{"formula": "Cr4TcMn5H10", "sg": "P4/m", "xc": "r2SCAN meta-GGA", "largest atomic moment [μB]": 2.95, "magnetisation [T]": 0.00, "size of the spin polarisation at Fermi level [%]": 0.00}
{"formula": "orthorhombic Mn3 Pb1", "sg": "Cmcm", "xc": "r2SCAN meta-GGA", "net magnetic moment [μB per atom]": 1.03}
{"formula": "monoclinic As1 O5 Sb1", "sg": "C2/c", "case": "no spin", "xc": "r2SCAN+rVV10", "density [g/cm³]": 4.97, "cohesive energy [eV/atom]": 4.30}
{"formula": "triclinic Ca2 Se4 Ti1", "sg": "P1", "xc": "r2SCAN meta-GGA", "net magnetic moment [μB per atom]": 0.00}
{"formula": "monoclinic B2 Ca1 O6 Te1", "sg": "P2₁/c", "xc": "PET-MAD, harmonic, on a structure that the potential relaxed and DFT didn't", "lowest optical phonon at Γ (negative if imaginary) by a learned potential [cm⁻¹]": 52, "highest phonon at Γ without the LO shift by a learned potential [cm⁻¹]": 1399, "lowest phonon among the waves that double the cell (negative if imaginary) by a learned potential [cm⁻¹]": 30, "most imaginary phonon (negative, or 0 if there is none) by a learned potential [cm⁻¹]": 0, "top of the phonon spectrum by a learned potential [cm⁻¹]": 1401, "mean phonon frequency by a learned potential [cm⁻¹]": 507}
{"formula": "orthorhombic Cu1 O3 Si1", "sg": "Pmma", "case": "transition: Néel", "xc": "HSE06 fit to orders, Monte Carlo", "remark": "from a model that lacks a coupling along its rows", "Néel temperature by the fit to orders in HSE06 [K]": 12, "experiment": "Néel temperature = 7.9 K (by specific heat and susceptibility, on a powder)"}
{"formula": "triclinic Ag4 Hg3 Se9 Sn2", "sg": "P1", "xc": "r2SCAN+rVV10", "shear modulus [GPa]": 10, "Young's modulus [GPa]": 27}
{"formula": "triclinic Fe1 Sc2", "sg": "P1̄", "xc": "r2SCAN meta-GGA", "remark": "the magnetic order is undecided", "net magnetic moment [μB per atom]": 0.00}